First-principles data

compound & space group & method & result & expt. \\
\hline
monoclinic AgMnTeI & Cc & r²SCAN & net magnetic moment μ 0.0 μB/atom & - \\
orthorhombic CsPbPS$_4$ & Pnma & GGA-PBEsol & volume per atom 28 Å^3/atom & volume = 28.09 Å³/atom (293 K, diffraction) \\